cubic platinum (Fm3̄m, cubic) was studied in LDA, where its elastic stiffness c44 equals 89.61 GPa, its Voigt-Reuss-Hill Poisson ratio ν_VRH equals 0.388, its polycrystalline longitudinal sound velocity equals 4.256 km/s, its shear sound speed (polycrystalline) equals 1.822 km/s and its Debye temperature from elastic constants equals 250.1 K. Experimentally, Pt (Fm-3m) has a C44 of 76.5 GPa (single crystal, 300 K), a Poisson's ratio of 0.39, a longitudinal speed of sound of 3.96 km/s (298 K), a transverse speed of sound of 1.67 km/s (298 K) and a Debye temperature of 225 K.

Within PBEsol, monoclinic ordered W₀.₅Mo₀.₅Si₂ (C2/m, monoclinic) ((001) in-plane biaxial strain of -2%) is found to have a distance from tungsten to the furthest atom in its first coordination sphere of 2.598 Å and a strain along the (001) plane normal of 1.016 %.

rhombohedral copper scandium oxide (R3̄m, rhombohedral) (in the unit cell of CuInO₂) was studied in optB88-vdW (remark: without LO-TO splitting), where its ω_max(Γ) equals 592 cm⁻¹.

monoclinic ordered Sn₀.₂₅Ge₁.₇₅C (Cm, monoclinic) was studied in GFN1-xTB (tight binding), where its average volume per atom equals 16.6 A^3/atom.

Within SevenNet-0 (machine-learned potential), tetragonal ditantalum silicide (I4/mcm, tetragonal) is found to have an average volume per atom of 16.3 A^3/atom.

Within PBE+U, rhombohedral Rb₂Co₃SnF₁₂ (R3̄m, rhombohedral) is found to have a net magnetization of 0.50 μ_B/atom.

SrCaHf2O6 (P4/mmm) (at 6 GPa) was studied in LDA, where its unit-cell edge length a equals 5.669 Å, its lattice constant c equals 4.008 Å, its ρ equals 7.487 g cm⁻³, its mean nearest-neighbour (NN) spacing equals 2.169 Å, its shortest Ca nearest-neighbour distance equals 2.825 Å and its distance from calcium to the furthest atom in its first coordination sphere equals 2.834 Å.

Fe7Co5Ni2 (P2/m) (+2% biaxial strain in the (001) plane) was studied in PBEsol (remark: doubtful), where its E_strained − E_unstrained equals 7.194 meV/atom.

Within PBEsol, monoclinic WMoGeSi₃ (Cm, monoclinic) ((001) in-plane biaxial strain of +1%) is found to have a DOS near E_F (about ±0.2 eV) of 0.115 states/eV per atom, an E_strained − E_unstrained of 4.123 meV/atom and a mean in-plane stress σ_∥ (positive = tensile) of 4.801 GPa.

tetragonal CdSnO₂ (P4/mmm, tetragonal) was studied in PBE, where its formation energy from the elements equals -0.91 eV atom⁻¹.

Within PBE, tetragonal lead zirconate titanate 50/50 (P4/mmm, tetragonal) is found to have an average volume per atom of 13.6 A^3/atom.

Mn2SbO6 (P42/mnm) was studied in PBE+U, where its net magnetization equals 0.78 μ_B/atom.

trigonal Si₆C₅Ge (P31m, trigonal) was studied in PBE, where its calculated smallest direct gap equals 1.579 eV.

Within r²SCAN, tetragonal La₂Sb (I4/mmm, tetragonal) ((001) in-plane biaxial strain of +1.6%) is found to have a DOS near E_F (about ±0.2 eV) of 1.233 states/eV per atom.

ZrO2 (Pca21) (-1.5% biaxial strain in the (001) plane) was studied in PBE0@PBE, where its calculated band gap E_g equals 6.66 eV. In experiments on unstrained ZrO2 (P21/c), the band gap is 5.5 eV.

tetragonal CeNi₂Ge₂ (I4/mmm, tetragonal) was studied in PBEsol, where its calculated band gap E_g equals 0.00 eV. As measured, it has a band gap of 0 eV (a metal, no gap).